Q: What does PET-OMAD-S (machine-learned potential) give for defect chalcopyrite zinc gallium selenide (remark: without LO-TO splitting)?
A: The top optical phonon is 253 cm⁻¹.
In the lab, ZnGa2Se4 (I-4) shows a highest zone-centre phonon of 259 cm⁻¹ (room-temperature Raman).

Q: What does PBEsol give for yttrium monotelluride (space group P$\bar{6}$m2) (remark: without LO-TO splitting)?
A: The top optical phonon is 183 cm⁻¹.